Crystal, Space group, Case, observed, Theory, Remark, Result
MgTa2N4, Cmcm, "neutral N vacancy (next to 4 Ta), 42-atom cell", -, HSE06, -, computed E_gap (HOMO-LUMO) 0.000 eV
delafossite ScCuO₂, R3̄m, "niobium-for-scandium substitution (NbSc), substitution level 1/7", -, PBEsol, doubtful, net magnetic moment of the simulation cell (spin only) 2 μB; maximum local spin moment 1.110 μB
ZnV₂O₄, I4₁/amd, "potassium-for-vanadium substitution (K_{V}), substitution level 1/8", -, r2SCAN, not the ground state, "near-Fermi-level density of states (DOS, window half-width ≈ 0.4 eV) 0.296 states/eV per atom; spin polarisation of the electronic states near the Fermi level 99.98 %; net magnetic moment of the simulation cell (spin only) 12 μB; maximum local spin moment 1.604 μB"
HfZr₂S₆(112̄0) slab, P3̄m1, 9.4 Å thin film, -, r2SCAN, -, CBM depth below vacuum 4.9 eV
HfAuZn₄(112̄0) slab, P6/mmm, 6.4 Å thin film, -, r2SCAN, -, average distance from each atom to its closest neighbor 2.638 Å; vertical distance between the film's topmost and bottommost nuclei 4.611 Å; min. internuclear distance 2.561 Å
Co₆BSn₂, Fm3̄m, -, -, SevenNet-0 (machine-learned potential), without LO-TO splitting, maximum zone-center phonon frequency (no LO-TO splitting) 629 cm^-1
Sr₃Rh₄Zn₂, -, "(001) film, slab thickness of about 8 Å, surface indexed in the ordered cell", -, PBEsol, -, computed band-gap energy 0.0 eV
Ca₂Ag₃Au₅P₄, Pm, -, -, MS-B86bl, -, "near-Fermi-level density of states (DOS, window half-width ≈ 0.4 eV) 0.187 states/eV per atom"
PbCd₂SeTe₂(0 1 0) slab, Cm, 9.0 Å thin film, -, HSE06, -, ionisation energy 5.3 eV
zinc-blende ZnSe, F4̄3m, "nickel-for-zinc substitution (NiZn), 25% Ni-doped", -, LDA, "doubtful: the moment doesn't fit the electron count, so bands are partly filled on this k-mesh", net magnetic moment of the simulation cell (spin only) 1.767 μB; maximum local spin moment 1.087 μB
CrCoIr2, P4/mmm, -, -, MACE-MPA-0 (machine-learned potential), -, V/N 13 Å³ per atom
YSc₅S₆, C2/m, "neutral yttrium-on-scandium antisite (YSc) (site 2 of 3), 36 atoms per supercell", -, r²SCAN+rVV10, -, "near-Fermi-level density of states (DOS, window half-width ≈ 0.4 eV) 0.500 states/eV per atom"
Ti2IrSi2, P4/mbm, -, -, SevenNet-0 (machine-learned potential), -, incompressibility 157 GPa
MgHf2Ir3, P4/mmm, "(101) surface, 6.0 Å film", -, PBEsol, -, surface energy 2.5 J/m2
Au₄In₇Bi, P4̄3m, "antimony-for-bismuth substitution (SbBi), substitution level 1/4", -, BEEF-vdW, doubtful, "near-Fermi-level density of states (DOS, window half-width ≈ 0.4 eV) 0.340 states/eV per atom"
BaRu2O6, Pbam, "(100) surface, 12.0 Å film", -, PBEsol, -, surface energy 0.8 J/m2
Zr₄Mo₄CN₇, Pm, "neutral molybdenum vacancy (VMo) (site 3 of 4), 32 atoms per supercell", -, WC, -, "near-Fermi-level density of states (DOS, window half-width ≈ 0.4 eV) 0.387 states/eV per atom"
CoPt₅, -, "(110) film, approximately 8 Å thick, {100} in cubic notation, with iridium replacing the outermost cobalt", -, r2SCAN, -, "near-Fermi-level density of states (DOS, window half-width ≈ 0.2 eV) 1.217 states/eV per atom; spin polarisation of the electronic states near the Fermi level -1.13 %; maximum local spin moment 2.267 μB"
stannite Cu₂HgGeS₄, -, "silicon-for-mercury substitution (SiHg), substitution level 1/4", -, TM, "doubtful: the moment doesn't fit the electron count, so bands are partly filled on this k-mesh", net magnetic moment of the simulation cell (spin only) 0.665 μB; maximum local spin moment 0.066 μB
MnAlGe, Pnma, -, "MnAlGe (P4/nmm): band gap 0 eV (metallic, no gap)", MS1, -, computed widest band gap in the vicinity of the Fermi level 1.012 eV; computed E_gap (HOMO-LUMO) 1.012 eV
TaMnTe₂, -, "neutral manganese vacancy (VMn) in a sheet, 32 atoms per supercell", -, HSE06, -, "near-Fermi-level density of states (DOS, window half-width ≈ 0.4 eV) 0.295 states/eV per atom; spin polarisation of the electronic states near the Fermi level -5.28 %; maximum local spin moment 3.436 μB"
BaMnAs₂O₈, C2/m, -, -, PBEsol+SOC, not the ground state, net spin moment 0.2 μB per atom
β1-Ni₃Si, -, "lead-for-silicon substitution (PbSi), substitution level 1/8", -, PET-OMAD-S (machine-learned potential), -, substitution energy E_sub 3.2 eV
VP₂S₆, R3, -, -, rVV10, -, net spin moment 0.1 μB per atom
ZrPd₅As, P4/mmm, "neutral arsenic-on-palladium antisite (AsPd) (11-fold site), 28-atom cell, chemical potentials of the pure elements", -, optB88-vdW, doubtful: it includes the strain energy of another functional's geometry, energy of formation 1.9 eV
CuPtSb(1 1 0) slab, Cmce, 9.8 Å thin film, -, r2SCAN, -, "near-Fermi-level density of states (DOS, window half-width ≈ 0.2 eV) 0.416 states/eV per atom"
NbRhAl₂, -, "(110) film, ~8 Å thick, indexed on the ordered crystal's axes, outermost Al replaced by Co", -, HSE06, -, net spin moment 0.3 μB per atom
Y₆GaSn₂(101̄0) slab, P6̄2m, 14.2 Å thin film, -, r²SCAN+SOC, -, WF 3.0 eV
Ta₄W₂Mo₃(101̄0) slab, P3̄m1, 7.8 Å thin film, -, PBEsol, -, surface energy 3.5 J/m2
MgCu2O4, I41/amd, -, -, r²SCAN+D3(BJ), -, computed widest band gap in the vicinity of the Fermi level 0.780 eV; computed E_gap (HOMO-LUMO) 0.780 eV
Ta₂Nb₂Mn, I4/mmm, -, -, TM, doubtful: it includes the strain energy of another functional's geometry, ΔE_f -0.1 eV per atom
Cd2HgO3, R-3m, "(10-10) surface, 5.9 Å film", -, r2SCAN, -, average distance from each atom to its closest neighbor 2.045 Å; vertical distance between the film's topmost and bottommost nuclei 9.069 Å; min. internuclear distance 1.956 Å